DFT results

## O2 Pb1 Sn1, nanosheet, in-plane εxx = εyy = +1%
PBE0@PBE results
theoretical direct band gap: 4.026 eV

## Al9 Ir2 (P2₁/c), -3.6% [001] uniaxial strain
PET-OMat-S (machine-learned potential) results
elastic strain energy: 12.06 meV atom⁻¹
uniaxial stress (tension positive): -6.551 GPa

## Ge1 N8 Si5 (Pm), (001)-plane biaxial strain: -0.8%
GFN1-xTB (tight binding) results
elastic strain energy: 1.466 meV atom⁻¹
mean in-plane stress σ∥ (positive = tensile): -2.582 GPa

## Br2 Cl1 Tl3 (P6̄m2), (0001)-plane biaxial strain: -2.4%
PET-MAD-S 1.6 (machine-learned potential) results
elastic strain energy: 3.158 meV atom⁻¹
mean in-plane stress σ∥ (positive = tensile): -0.583 GPa

## aluminum niobate (P4̄m2), at 2 gigapascals
DFT-PBE results
lattice parameter a: 3.392 Å
c-axis lattice parameter: 5.176 Å
mass density: 5.126 g/cm³
mean NN distance: 1.905 Å
minimum first-shell distance around Al: 1.906 Å
longest Al–X distance (X = first-shell neighbor): 1.906 Å

## Ag5CdSn2 (Pmm2)
PET-MAD-S 1.6 (machine-learned potential) results
ΔHf: 0.02 eV atom⁻¹

## Mn1 Te2 Zr6 (P6̄2m)
DFT-PBE results
magnetization M: 0.16 μ_B/atom

## Co1 Cu5 Sn2 (Pmm2)
MACE-MPA-0 (machine-learned potential) results
arithmetic mean of the Voigt and Reuss shear moduli: 39.31 GPa
Hill-averaged Young's modulus: 106.0 GPa

## rutile nickel fluoride
DFT-PBEsol results
average volume per atom: 10.9 Å3/atom
measured: volume 11.11 Å³/atom (diffraction)

## Ca1 O4 Sn3 (Cm), at 2 gigapascals
DFT-PBEsol results
me*: 0.39 mₑ

## disilicon dinitride oxide (Cmc2₁), +1% [100] uniaxial strain
HSE06@PBE results
theoretical direct band gap: 6.309 eV

## HfO2 (Pca21)
DFT-PBE results
mass density: 10.22 g/cm³
measured: HfO2 (phase not stated): density 10.01 g/cm³

## Fe1 Ni1 (Fd3̄m)
DFT-r2SCAN results
average DOS within approximately ±0.4 eV of the Fermi level: 0.704 states/eV per atom
spin polarization ratio near the Fermi energy: -65.47 %
largest local spin magnetic moment μ_spin: 2.847 μ_B
measured: Fe0.5Ni0.5 (alloy, Fm-3m): ordered moment 2.6 μB (for Fe, neutron diffraction and magnetometry)

## demicheleite-(Cl) (bismuth sulfochloride)
r2SCAN+D3(BJ) results
theoretical Eg: 2.16 eV
measured: band gap 1.89 eV (experimental value quoted from Springer Materials)

## GeSi2N4 (Pm), -3% uniaxial strain along [100]
DFT-PBEsol results
me*: 0.43 mₑ

## MgGeN2 (P3m1)
WC results
ΔHf: -0.44 eV atom⁻¹

## Cr4 Fe5 O16 Zn3 (C222)
PBE+U results
lattice parameter a: 8.489 Å
cell length b: 8.559 Å
c-axis lattice parameter: 8.518 Å

## Ga2 N1 P1 (P3m1)
rVV10 results
average DOS within approximately ±0.2 eV of the Fermi level: 0.086 states/eV per atom

## B1 In2 N3 (Cmc2₁)
PET-OMat-S+D3(BJ) (machine-learned potential) results
remark: without LO-TO splitting
highest phonon wavenumber at q = 0 (without LO–TO splitting): 847 1/cm

## Hf1 S6 Ti1 Zr1, nanosheet
DFT (LDA) results
me*: 0.51 mₑ

## platinum ditelluride (Pa3̄)
HSE03 results
theoretical Eg: 0.00 eV
measured: PtTe2 (1T monolayer, P-3m1): band gap 0.51 eV (monolayer, film, scanning tunneling spectroscopy)

## C1 N2 Nb1 W2 (P6̄m2)
DFT-PBEsol results
average DOS within approximately ±0.2 eV of the Fermi level: 0.295 states/eV per atom
arithmetic mean of the Voigt and Reuss shear moduli: 251.7 GPa
Hill-averaged Young's modulus: 620.6 GPa
elastic modulus C11: 707.3 GPa
elastic modulus C12: 204.3 GPa
elastic modulus C13: 202.9 GPa

## Ge2 Hf1 O8 Zr1 (I4̄), -1.5% [110] uniaxial strain
DFT-PBE results
c-axis lattice parameter: 10.68 Å
mass density: 7.091 g/cm³
mean NN distance: 1.846 Å
minimum first-shell distance around Hf: 2.114 Å
longest Hf–X distance (X = first-shell neighbor): 2.279 Å
⟨ε⊥⟩: 0.495 %

## C2 Hf5 N4 Ti1 (P3̄m1)
MACE-MPA-0 (machine-learned potential) results
average volume per atom: 11.6 Å3/atom